1. γ-GaSe: r²SCAN+D3(BJ) bulk modulus B 31 GPa; vs measured: GaSe (P-6m2): bulk modulus = 34 GPa (give or take 2, by compression)
2. HfTi2TaO8 (Cmmm): CHGNet 0.3.0 (machine-learned potential) bulk modulus B 180 GPa